Computed values

rhombohedral La2Ag2Zn15 (R-3m, rhombohedral)
functional: r2SCAN
compression modulus: 88 GPa

V5Si4 (P41212)
functional: r2SCAN
compression modulus: 172 GPa

monoclinic P4Se4 (P21/c, monoclinic)
functional: r²SCAN+rVV10
compression modulus: 13 GPa

tetragonal PdCu3Ga8 (P4/mmm, tetragonal)
functional: r2SCAN
compression modulus: 98 GPa

orthorhombic Zr2Ga3 (Fdd2, orthorhombic)
functional: PBEsol
compression modulus: 124 GPa

Ba2YMoO6 (Fm-3m)
functional: r2SCAN
compression modulus: 149 GPa

monoclinic Li4Mn3Ti5O16 (Cm, monoclinic)
functional: r²SCAN+U
compression modulus: 136 GPa

MgNi6Ga6 (P6/mmm)
functional: r2SCAN
compression modulus: 147 GPa

CaCuIn4 (Cmcm)
functional: r2SCAN
compression modulus: 55 GPa

rhombohedral Na2Mg3I8 (R-3m, rhombohedral)
functional: r²SCAN+rVV10
compression modulus: 20 GPa

orthorhombic Ac3CoO6 (Cmc21, orthorhombic)
functional: r²SCAN+U
compression modulus: 104 GPa

monoclinic V3Sb4 (C2/m, monoclinic)
functional: r2SCAN
compression modulus: 57 GPa

rhombohedral Ca2Rh3In (R-3m, rhombohedral)
functional: r2SCAN
compression modulus: 110 GPa

monoclinic BaZnVF7 (P21/c, monoclinic)
functional: r²SCAN+rVV10
compression modulus: 73 GPa

tetragonal Pd6PbTe2 (I4mm, tetragonal)
functional: r2SCAN
compression modulus: 102 GPa

tetragonal In2SnSe (I-42d, tetragonal)
functional: r²SCAN+rVV10
compression modulus: 43 GPa

monoclinic Ca2Ni3O8 (C2/m, monoclinic)
functional: r²SCAN+U
compression modulus: 147 GPa

Sn2Ge2O7 (C2)
functional: r2SCAN
compression modulus: 96 GPa

Y2Pd3Ga4 (Pbcn)
functional: r2SCAN
compression modulus: 109 GPa

δ-FeAl3Si2 (Pbcn, orthorhombic)
functional: r2SCAN
compression modulus: 126 GPa

CuAlOSe (P21/c)
functional: r2SCAN
compression modulus: 55 GPa

tetragonal Ti4TaC5 (I4/m, tetragonal)
functional: r2SCAN
compression modulus: 279 GPa

orthorhombic Sc3Al2B2 (Cmmm, orthorhombic)
functional: r2SCAN
compression modulus: 110 GPa

orthorhombic MnPdGe (Pnma, orthorhombic)
functional: r2SCAN
compression modulus: 111 GPa

MgTa2O6 (P42/mnm)
functional: r²SCAN+rVV10
compression modulus: 200 GPa
experimental value: bulk modulus 205.8 GPa (powder, high-pressure synchrotron X-ray diffraction)

CuGe2P3 (Cc)
functional: r2SCAN
compression modulus: 90 GPa
experimental value: CuGe2P3 (alloy, F-43m): bulk modulus 86.7 GPa

monoclinic rubidium tantalate
functional: r²SCAN+rVV10
compression modulus: 81 GPa

CuInSeS (I212121)
functional: r2SCAN
compression modulus: 67 GPa

orthorhombic PbNd4Te3 (Cmmm, orthorhombic)
functional: r2SCAN
compression modulus: 58 GPa

cubic ordered Ga0.875Al0.125Sb (F-43m, cubic)
functional: r2SCAN
compression modulus: 54 GPa

tetragonal GaRuO4 (I41md, tetragonal)
functional: r2SCAN
compression modulus: 228 GPa

orthorhombic rhodium(III) oxide (Pbcn, orthorhombic)
functional: r2SCAN
compression modulus: 263 GPa